RbLiO (Cmce, No. 64) by r²SCAN+U => volume per atom 16.3 A^3/atom; vs measured: RbLiO (Pnma): volume = 17.11 Å³/atom (diffraction)
CaHgSn (P63mc, No. 186) by r2SCAN => volumetric mass density 7.56 g/cm3, signed distance to the hull of all other phases (positive above) -43 meV/atom, E_coh per atom 2.54 eV/atom, electronic DOS g(EF) 0.12 per eV per atom